## CaCdF4 [P4/mmm]
vdW-DF-cx results
ΔH_mix relative to CaF2 (Fm-3m) and CdF2 (Fm-3m): -5.450 meV/atom

## CuSiP2 [P-4m2]
PBEsol results
average volume per atom: 17.3 Å^3/atom

## A15 Cr3Pt
MS0 results
average volume per atom: 12.2 Å^3/atom
experiment: volume = 13.03 Å³/atom (diffraction)

## LaZrC [Pmmn]
HSE06 results
density of states within about 0.2 eV of the Fermi energy: 0.740 states/eV per atom

## Cu2AgSbTe4 [C2/m]
PBEsol results
density of states within about 0.4 eV of the Fermi energy: 0.392 states/eV per atom
largest normal-mode wavenumber at the simulation cell's Brillouin-zone center: 213.9 cm^-1

## Nb5Cr [Cmmm], -3.6% biaxial strain in the (010) plane
PBEsol results
density of states within about 0.2 eV of the Fermi energy: 1.219 states/eV per atom
strain energy per atom: 19.20 meV/atom
average in-plane normal stress (+ tensile, − compressive): -5.772 GPa

## AlB2-type manganese diboride, shear strain of +3.38% between the [0001] and [11-20] directions
HSE06 results
calculated electronic band gap: 0.00 eV
experiment: unstrained MnB2 (P6/mmm): band gap = 0 eV (a metal, no gap)

## ordered In0.75Ga0.25S [Cmcm]
PBEsol results
mh* (harmonic average over directions): 0.452 m_0
VRH shear modulus G: 12.16 GPa
VRH Young's modulus: 30.98 GPa
Poisson's ratio (Hill): 0.274
longitudinal acoustic velocity (polycrystalline average): 2.887 km s⁻¹

## KGaSnS4 [I-4]
rev-vdW-DF2 results
remark: doubtful
mh* (harmonic average over directions): 2.481 m_0

## K2Li4BiSb [Pmm2]
PBEsol results
bulk modulus B0: 17 GPa

## NbWMoC3 [Cm]
BEEF-vdW results
remark: doubtful: it includes the strain energy of another functional's geometry
formation energy per atom: -0.17 eV per atom

## K2PtSe2 [Cmc21]
r²SCAN results
crystal density: 5.139 g/cm³
⟨dNN⟩: 2.807 Å
lattice constant a: 3.773 Å
b-axis length: 11.98 Å
length of lattice vector c: 12.33 Å
mean distance d_avg of the 2 nearest atoms from the Se site: 2.492 Å

## Mg2AlTaO6 [Fm-3m]
GW (G0W0 from r2SCAN) results
calculated electronic band gap: 3.35 eV

## Ni6SiGa [P4/mmm]
PET-OMat-S (machine-learned potential) results
formation energy per atom: -0.37 eV per atom

## Sb3Se2 [R-3m]
SevenNet-l3i5 (machine-learned potential) results
average volume per atom: 28.8 Å^3/atom

## Rb2PbF2Cl2 [I4/mmm], cell parameters taken from Cs2PbF2Cl2
HSE06+BSE results
exciton binding energy (lowest direct state): 0.918 eV
lowest bright exciton energy: 3.711 eV
refractive index n at 589 nm with electron-hole interaction: 1.861